Calculated properties

| formula | space group | system | method | calculated smallest direct gap [eV] | measured |
|---|---|---|---|---|---|
| Sc2O3 | P-3m1, no. 164 | - | PBEsol | 3.914 | Sc2O3 (Ia-3): band gap = 6.3 eV |
| PbAl2ZrO6 | R32 | - | GLLB-SC | 4.598 | - |
| Cs2CdSnBr5Cl | Amm2, no. 38 | at 4 GPa | MS2 | 1.244 | - |
| Ga4Al2NAs5 | P3m1 | - | PBE0 | 0.634 | - |
| KLaTi2O6 | Amm2 | - | r2SCAN | 2.874 | - |
| theta-Al2O3 | - | +1.6% biaxial strain in the (001) plane, other dimensions held | PBEsol | 4.466 | unstrained Al2O3 (sapphire, R-3c): band gap = 9.0 eV |
| Sc2Ge2Te5 | P-3m1 | +1.2% biaxial strain in the (0001) plane | HSE06 | 1.051 | - |
| ordered Ge0.75Si0.25O2 | C2/m, no. 12 | - | r2SCAN | 3.114 | - |
| ordered In0.6Ga0.2Al0.2N | Cm, no. 8 | - | revPBE+D3(BJ) | 0.402 | - |
| ordered Sc0.5Al0.5N | P3m1, no. 156 | on the lattice of GaAlN2 | GW (G0W0@PBE) | 4.151 | - |
| AlBN2 | P-3m1, no. 164 | at 6 GPa | revPBE+D3(BJ) | 0.881 | - |
| ordered Ge0.25Si0.75O2 | C2, no. 5 | - | PBE+D3(BJ) | 4.624 | - |